Simulation summary

AsGa$_2$AlN$_4$ in No. 6 by PET-OMAD-S+D3(BJ) (machine-learned potential) → bulk modulus 148 GPa
Mg$_5$ZnS$_6$ in No. 146 by GGA-PBE → energy of formation -1.3 eV per atom
TiSiC$_2$ in No. 186 by AM05 (remark: without LO-TO splitting) → top optical phonon 802 cm⁻¹
SnSi6C7 in R3m, -2.25% uniaxial strain along [0001], other dimensions held by GGA-PBEsol → mean electron mass 0.39 electron masses
SrAg$_2$BiP in No. 107 by DFT-LDA (remark: doubtful: it includes the strain energy of another functional's geometry) → energy of formation -0.4 eV per atom
TaSbO$_5$ in No. 10 by r2SCAN meta-GGA → mean distance from the Sb site to its 5 nearest neighbours 1.942 Å
Ti4Ni4GeSi3 in Pm, +2.25% shear strain between [010] and [001] by DFT-LDA → density of states within about 0.4 eV of the Fermi level 0.504 states/eV per atom, energy relative to the unstrained cell 2.347 meV/atom, shear stress 2.666 GPa
InGaAl2O6 in #146 by GGA-PBE → lowest optical phonon at the zone centre (negative if imaginary) 149.1 cm⁻¹
Hf$_2$SnSe$_6$ in No. 164 by HSE06@PBE → calculated band gap 1.0 eV
B20 cobalt monosilicide in No. 198, +1.5% isotropic strain within the (111) plane by GGA-PBE (remark: without LO-TO splitting) → top optical phonon 420 cm⁻¹ [experiment: unstrained CoSi (P213): highest zone-centre phonon = 420 cm⁻¹ (single crystal, infrared reflectivity)]
Al$_3$B$_5$As$_8$ in No. 6 by r2SCAN+rVV10 → density of states within about 0.4 eV of the Fermi level 0.182 states/eV per atom
Zr$_2$MnCoSe$_2$ in No. 160, -1% isotropic strain within the (0001) plane by GGA-PBE (remark: doubtful) → density of states within about 0.2 eV of the Fermi level 0.054 states/eV per atom
Ir$_2$Al$_9$ in No. 14, -1.2% uniaxial deformation along [001] by GGA-PBE → density of states within about 0.4 eV of the Fermi level 0.221 states/eV per atom, energy relative to the unstrained cell 1.482 meV/atom, uniaxial stress, positive in tension -2.430 GPa
Ta$_2$W$_2$Se$_5$Te$_3$ in No. 156 by GGA-PBEsol (remark: doubtful: it includes the strain energy of another functional's geometry) → energy of formation -0.5 eV per atom
In$_2$AlGaS$_6$ in No. 8 by r2SCAN meta-GGA → calculated band gap 1.6 eV
SnPbSe$_2$ in No. 166, -3.6% isotropic strain within the (10-10) plane by GGA-PBEsol → strain normal to the (10-10) plane 3.532 %
Ba2SrTi3O9 in P3m1 by MACE-MPA-0 (machine-learned potential) → energy of formation -3.2 eV per atom
CaAl$_2$ZrO$_6$ in No. 123 by GGA-PBEsol → volume 10 Å³ per atom
β-lithium aluminide in No. 227 by SevenNet-l3i5 (machine-learned potential) (remark: without LO-TO splitting) → top optical phonon 376 cm⁻¹
rubidium aluminate in No. 227, in the CsAlO$_2$ lattice by DFT-LDA → mean electronic relative permittivity 2.846
ScInN$_2$ in No. 166 by rev-vdW-DF2 → hole mass (harmonic mean over directions) 0.416 m_e
BaZr$_3$O$_6$ in No. 155 by DFT-LDA → volume 13 Å³ per atom
K$_3$TaSb$_2$O$_9$ in No. 164 by GGA-PBE (remark: doubtful: the gap is so narrow that the bands may be inverted) → mean electron mass 0.17 electron masses
VRu2TaO8 in Cmm2, on the lattice of VNb2TaO8 by r2SCAN meta-GGA → net moment 0.2 μB per atom